First-principles data

crystal  space group  theory  remark  result  observed
4H-SiC  P63mc  PBEsol  without LO-TO splitting  top optical phonon 909 cm⁻¹  SiC (3C (zinc blende), F-43m): highest zone-centre phonon 797.5 cm⁻¹ (292 K, FTIR reflectance)
BiInGa$_{2}$O$_{6}$ (bismuth indium gallium oxide)  R3, rhombohedral  MACE-MPA-0+D3(BJ) (machine-learned potential)  -  elastic constant C44 57.27 GPa  -
Zn$_{3}$VN$_{3}$ (zinc vanadium nitride)  P6$_{3}$/mmc, hexagonal  PBEsol  -  density 5.830 g/cm³; mean distance to the nearest neighbour 1.877 Å; lattice constant a 6.515 Å; lattice constant c 4.480 Å; mean distance from the Zn site to its 5 nearest neighbours 2.268 Å  -
intermetallic CaCdSn$_{2}$  Amm2, orthorhombic  RPBE+SOC  -  calculated band gap 0.00 eV  -